Formula  Symmetry  Case  Theory  Remark  Result  observed
InGaSe2  P-3m1  -  HSE06 hybrid DFT  -  computed minimum direct band gap 1.223 eV  -
Zr2Si4CGe5  P3m1  -  DFT (PBEsol)  -  E_f 0.3 eV per atom  -
Li2HCl  R-3m, No. 166  +1% axial strain in the [1-100] direction  DFT (PBEsol)  -  strain energy per atom 0.186 meV per atom; σ (uniaxial, tension positive) 0.461 GPa  -
BaMgC2O6  R-3c  -  DFT (PBEsol)  -  electron effective mass 1.12 m_e  -
Ge5SiN8  F-43m  -  DFT (PBE)  -  arithmetic mean of the Voigt and Reuss shear moduli 171.9 GPa; Hill-averaged Young's modulus 412.1 GPa; single-crystal elastic constant C11 378.4 GPa; single-crystal elastic constant C12 152.8 GPa; single-crystal elastic constant C44 227.9 GPa  -
InScAl2O6  P2_1/c, No. 14  -  PET-MAD-S 1.6 (machine-learned potential)  without LO-TO splitting  highest optical phonon frequency at Γ 807 cm^-1  -
Sc2GaN3  Immm, No. 71  -  DFT (PBE)  -  lowest optical phonon frequency at Γ (imaginary shown as negative) 74.44 cm^-1; average electronic part of the relative permittivity 9.854; directionally averaged long-wavelength refractive index 3.139  -
Ag2VNbO6  Fm-3m  -  SevenNet-0 (machine-learned potential)  -  volume per atom 12 A^3/atom  -
ScBiSe2Te  R3m, No. 160  -  DFT-LDA  -  electron effective mass 0.65 m_e  -
BaInBO3F2  P-62c, No. 190  -  r2SCAN meta-GGA  -  arithmetic mean of the Voigt and Reuss shear moduli 33.17 GPa; Hill-averaged Young's modulus 86.07 GPa; single-crystal elastic constant C11 138.4 GPa; single-crystal elastic constant C12 82.37 GPa; single-crystal elastic constant C13 33.84 GPa  -
Ge6SSe2Te3  C2, No. 5  under biaxial strain of +1% in the (001) plane, other dimensions fixed  MACE-MPA-0 (machine-learned potential)  -  strain energy per atom 1.107 meV per atom; direction-averaged in-plane stress σip (positive for tension) 0.681 GPa  -
B2 LaCd  -  -  vdW-DF  -  volume per atom 31 A^3/atom  volume 29.89 Å³/atom (diffraction)
YLuAl2O6  P-3m1  -  MACE-MPA-0+D3(BJ) (machine-learned potential)  -  arithmetic mean of the Voigt and Reuss shear moduli 86.02 GPa; Hill-averaged Young's modulus 222.2 GPa; single-crystal elastic constant C11 246.0 GPa; single-crystal elastic constant C12 121.2 GPa; single-crystal elastic constant C13 148.4 GPa; single-crystal elastic constant C33 285.8 GPa  -
TaTi3Si4  Pm, No. 6  -  PET-OMAD-S (machine-learned potential)  without LO-TO splitting  highest optical phonon frequency at Γ 460 cm^-1  -
Ag3Cu3Sn2  Pm, No. 6  +2% axial strain in the [001] direction  DFT (PBEsol)  -  near-Fermi-level density of states (DOS, window half-width ≈ 0.2 eV) 0.253 states/eV per atom; strain energy per atom 0.775 meV per atom; σ (uniaxial, tension positive) 0.882 GPa  -
RuCoB2  I-4m2, No. 119  -  AM05  -  computed energy band gap 0.0 eV  -
paraelectric LiNbO3  R-3c  at 12 GPa  DFT (PBEsol)  -  cell length a 5.074 Å; c-axis length 13.32 Å; mass density 4.961 g/cm3; avg. NN distance rNN 1.890 Å; d_min(Nb–first shell) 1.954 Å; maximum first-shell bond length around niobium 1.954 Å  LiNbO3 (R-3c) at ambient pressure: a = 5.138, c = 13.499 Å (diffraction); LiNbO3 (trigonal, R3c) at ambient pressure: density 4.64 g/cm³ (X-ray density)
Al2PAs  P-4m2, No. 115  -  r2SCAN meta-GGA  -  E − E(P3m1) -1.68 meV per atom  -
SiGe  Pmma, No. 51  P = 3 GPa  DFT (PBEsol)  without LO-TO splitting  highest optical phonon frequency at Γ 500 cm^-1  Si0.5Ge0.5 (diamond-type random alloy, Fd-3m): highest zone-centre phonon 490 cm⁻¹ (film, 300 K, Raman scattering)
AlBNAs  R3m, No. 160  -  revPBE+D3(BJ)  -  electron effective mass 0.35 m_e  -
MoTe2  -  sheet, +2% uniaxial strain in its plane, at right angles to a shortest lattice vector  PET-MAD-S 1.6 (machine-learned potential)  -  strain energy per atom 3.337 meV per atom; uniaxial stress as force per unit width (positive for tension) 1.516 N/m  -
AsScSeTe2  R3m, No. 160  -  PBE+D3(BJ)  without LO-TO splitting  highest optical phonon frequency at Γ 255 cm^-1  -
olivine lithium cobalt phosphate  -  -  DFT (PBE)  doubtful  directional harmonic mean hole mass ⟨1/mh*⟩⁻¹ 6.942 m_e  -
rhodochrosite (manganese carbonate)  R-3c, No. 167  -1% axial strain in the [11-20] direction  DFT (PBEsol)  -  cell length a 4.746 Å; c-axis length 15.46 Å; mass density 3.823 g/cm3; avg. NN distance rNN 1.465 Å; d_min(Mn–first shell) 2.153 Å; maximum first-shell bond length around manganese 2.169 Å  unstrained MnCO3 (R-3c): a = 4.773, c = 15.642 Å (295 K, diffraction); unstrained MnCO3 (hexagonal, R-3c): density 3.7 g/cm³ (298 K)